W was studied in PET-MAD-S 1.6 (machine-learned potential), where its longitudinal acoustic velocity (polycrystalline average) equals 4.578 km s⁻¹, its polycrystalline transverse sound velocity equals 2.562 km s⁻¹ and its Debye temperature from elastic constants equals 337.4 K. In experiments on it, the longitudinal speed of sound is 5.2496 km/s, the transverse speed of sound is 2870 m/s (bcc) and the Debye temperature is 388 K (calorimetric).
As3GaIn4Sb2 (#8) was studied in SevenNet-0 (machine-learned potential), where its longitudinal acoustic velocity (polycrystalline average) equals 3.412 km s⁻¹, its polycrystalline transverse sound velocity equals 1.692 km s⁻¹ and its Debye temperature from elastic constants equals 180.0 K.
Within PBE, CoCu3 (#221) is found to have a longitudinal acoustic velocity (polycrystalline average) of 4.942 km s⁻¹, a polycrystalline transverse sound velocity of 2.392 km s⁻¹ and a Debye temperature from elastic constants of 352.0 K.
Within PBEsol, Cd2MgSe2Te2Zn (#1) is found to have a longitudinal acoustic velocity (polycrystalline average) of 3.638 km s⁻¹, a polycrystalline transverse sound velocity of 1.772 km s⁻¹ and a Debye temperature from elastic constants of 192.9 K.
Within PBEsol, CdTe is found to have a longitudinal acoustic velocity (polycrystalline average) of 3.215 km s⁻¹, a polycrystalline transverse sound velocity of 1.558 km s⁻¹ and a Debye temperature from elastic constants of 160.7 K. Experiment gives CdTe (F-43m) a longitudinal speed of sound of 3.08 km/s, a transverse speed of sound of 1.7 km/s (zincblende, 300 K) and a Debye temperature of 160 K (calorimetric, limit T to 0 K).
CdSe4Zn3 (#215) was studied in PBEsol, where its longitudinal acoustic velocity (polycrystalline average) equals 4.177 km s⁻¹, its polycrystalline transverse sound velocity equals 1.907 km s⁻¹ and its Debye temperature from elastic constants equals 222.9 K.
AlB2GaN4 (#8) was studied in PBEsol, where its longitudinal acoustic velocity (polycrystalline average) equals 10.46 km s⁻¹, its polycrystalline transverse sound velocity equals 6.128 km s⁻¹ and its Debye temperature from elastic constants equals 1001 K.
AlAs2In3PSb (#6) was studied in MACE-MPA-0 (machine-learned potential), where its longitudinal acoustic velocity (polycrystalline average) equals 4.199 km s⁻¹, its polycrystalline transverse sound velocity equals 2.176 km s⁻¹ and its Debye temperature from elastic constants equals 237.4 K.
Within PBEsol, AlGa3H12 (#166) is found to have a longitudinal acoustic velocity (polycrystalline average) of 5.793 km s⁻¹, a polycrystalline transverse sound velocity of 3.706 km s⁻¹ and a Debye temperature from elastic constants of 529.1 K.
Within Tersoff (force field), C (Fd-3m) is found to have a longitudinal acoustic velocity (polycrystalline average) of 18.53 km s⁻¹, a polycrystalline transverse sound velocity of 12.75 km s⁻¹ and a Debye temperature from elastic constants of 2317 K. Experimentally, it has a longitudinal speed of sound of 18.6 km/s (diamond), a transverse speed of sound of 12.3 km/s (diamond, derived from measured elastic constants) and a Debye temperature of 2250 K (compiled low-temperature limit).
Zn4TeSSe2 (Pm) was studied in PBEsol, where its longitudinal acoustic velocity (polycrystalline average) equals 4.354 km s⁻¹, its polycrystalline transverse sound velocity equals 2.295 km s⁻¹ and its Debye temperature from elastic constants equals 269.0 K.
Fe2AsI (P-6m2) was studied in PBEsol, where its longitudinal acoustic velocity (polycrystalline average) equals 3.224 km s⁻¹, its polycrystalline transverse sound velocity equals 1.545 km s⁻¹ and its Debye temperature from elastic constants equals 197.7 K.
Within revPBE, cubic SrSnO3 (Pm-3m) is found to have a longitudinal acoustic velocity (polycrystalline average) of 6.457 km s⁻¹, a polycrystalline transverse sound velocity of 3.871 km s⁻¹ and a Debye temperature from elastic constants of 524.4 K.
Al6Ga2P7Sb (Cm) was studied in SevenNet-0 (machine-learned potential), where its longitudinal acoustic velocity (polycrystalline average) equals 6.273 km s⁻¹, its polycrystalline transverse sound velocity equals 3.212 km s⁻¹ and its Debye temperature from elastic constants equals 384.1 K.
Al8As3PSb4 (#119) was studied in PET-MAD-S 1.6 (machine-learned potential), where its longitudinal acoustic velocity (polycrystalline average) equals 5.189 km s⁻¹, its polycrystalline transverse sound velocity equals 2.950 km s⁻¹ and its Debye temperature from elastic constants equals 330.6 K.
Within PBE, Sn3Si5 (P-43m) is found to have a longitudinal acoustic velocity (polycrystalline average) of 5.407 km s⁻¹, a polycrystalline transverse sound velocity of 3.216 km s⁻¹ and a Debye temperature from elastic constants of 358.7 K.
Within PET-OMAD-S (machine-learned potential), CSi10Sn (#21) is found to have a longitudinal acoustic velocity (polycrystalline average) of 7.421 km s⁻¹, a polycrystalline transverse sound velocity of 4.242 km s⁻¹ and a Debye temperature from elastic constants of 527.6 K.
Within PBEsol, Al2CHf6N (#12) is found to have a longitudinal acoustic velocity (polycrystalline average) of 5.056 km s⁻¹, a polycrystalline transverse sound velocity of 3.004 km s⁻¹ and a Debye temperature from elastic constants of 387.8 K.
L12 FeNi3 (#221) was studied in PET-OMat-S (machine-learned potential), where its longitudinal acoustic velocity (polycrystalline average) equals 5.739 km s⁻¹, its polycrystalline transverse sound velocity equals 3.298 km s⁻¹ and its Debye temperature from elastic constants equals 490.3 K. As measured, FeNi3 (phase not stated) has a Debye temperature of 400 K (calorimetric, approximate value, specific heat).
Within PBEsol, Ca4SeTe3 (#221) is found to have a longitudinal acoustic velocity (polycrystalline average) of 4.264 km s⁻¹, a polycrystalline transverse sound velocity of 2.499 km s⁻¹ and a Debye temperature from elastic constants of 265.8 K.
diamond cubic Si (Fd-3m) was studied in LDA, where its longitudinal acoustic velocity (polycrystalline average) equals 8.802 km s⁻¹, its polycrystalline transverse sound velocity equals 5.259 km s⁻¹ and its Debye temperature from elastic constants equals 643.0 K. In the lab, it shows a longitudinal speed of sound of 8.95 km/s (298 K, isotropic average from elastic moduli), a transverse speed of sound of 5.34 km/s and a Debye temperature of 650 K (diamond, 0 K).
Within PBEsol, AlAs6GaIn4 (#8) is found to have a longitudinal acoustic velocity (polycrystalline average) of 4.328 km s⁻¹, a polycrystalline transverse sound velocity of 2.377 km s⁻¹ and a Debye temperature from elastic constants of 265.5 K.
AlSb (F-43m) was studied in PET-OMat-S (machine-learned potential), where its longitudinal acoustic velocity (polycrystalline average) equals 4.611 km s⁻¹, its polycrystalline transverse sound velocity equals 2.628 km s⁻¹ and its Debye temperature from elastic constants equals 279.1 K. In the lab, it shows a longitudinal speed of sound of 4.91 km/s, a transverse speed of sound of 2.84 km/s and a Debye temperature of 292 K (zincblende, 300 K).
Within r2SCAN, fluorite CdF2 (Fm-3m) is found to have a longitudinal acoustic velocity (polycrystalline average) of 4.994 km s⁻¹, a polycrystalline transverse sound velocity of 2.330 km s⁻¹ and a Debye temperature from elastic constants of 331.8 K. When it is measured, the longitudinal speed of sound is 4.829 km/s (fluorite, 295 K, Hill average of single-crystal constants, ultrasonic pulse), the transverse speed of sound is 2.274 km/s (fluorite, 295 K, Hill average of single-crystal constants, ultrasonic pulse) and the Debye temperature is 317 K (CaF2 type, 298 K, diffraction, X-ray Debye-Waller factors).
MgSe4Y2 (#227) was studied in PBE, where its longitudinal acoustic velocity (polycrystalline average) equals 4.234 km s⁻¹, its polycrystalline transverse sound velocity equals 2.103 km s⁻¹ and its Debye temperature from elastic constants equals 230.4 K.
Within BLYP, vacancy-ordered double perovskite Cs2I6Pt is found to have a longitudinal acoustic velocity (polycrystalline average) of 1.903 km s⁻¹, a polycrystalline transverse sound velocity of 0.993 km s⁻¹ and a Debye temperature from elastic constants of 92.39 K.
Within PBEsol, AlGaInP3 (#8) is found to have a longitudinal acoustic velocity (polycrystalline average) of 5.929 km s⁻¹, a polycrystalline transverse sound velocity of 3.320 km s⁻¹ and a Debye temperature from elastic constants of 393.7 K.
Al2CoRh (#123) was studied in PBE, where its longitudinal acoustic velocity (polycrystalline average) equals 6.800 km s⁻¹, its polycrystalline transverse sound velocity equals 3.886 km s⁻¹ and its Debye temperature from elastic constants equals 552.6 K.
Br3ClCs4 (#229) was studied in PBEsol, where its longitudinal acoustic velocity (polycrystalline average) equals 2.550 km s⁻¹, its polycrystalline transverse sound velocity equals 1.470 km s⁻¹ and its Debye temperature from elastic constants equals 145.6 K.
Ge5N8Si (#82) was studied in PET-OMat-S+D3(BJ) (machine-learned potential), where its longitudinal acoustic velocity (polycrystalline average) equals 7.996 km s⁻¹, its polycrystalline transverse sound velocity equals 4.471 km s⁻¹ and its Debye temperature from elastic constants equals 664.2 K.
MgOS4Zn4 (#44) was studied in PBEsol, where its longitudinal acoustic velocity (polycrystalline average) equals 5.603 km s⁻¹, its polycrystalline transverse sound velocity equals 2.855 km s⁻¹ and its Debye temperature from elastic constants equals 365.0 K.
Within PBEsol, GeMg4N8SiSn2 (#1) is found to have a longitudinal acoustic velocity (polycrystalline average) of 7.298 km s⁻¹, a polycrystalline transverse sound velocity of 4.023 km s⁻¹ and a Debye temperature from elastic constants of 574.6 K.